## GeS (Fm-3m), cell parameters taken from GeSe
DFT (PBE) results
calculated minimum direct band gap: 0.152 eV
lab value: unstrained GeS (Pnma): smallest direct gap 1.7 eV (single crystal, 20 K, photoreflectance)

## SnSi<sub>3</sub>CGe<sub>3</sub> (Cm)
r²SCAN+rVV10 results
remark: doubtful: the gap is so narrow that the bands may be crossed or inverted
calculated minimum direct band gap: 0.128 eV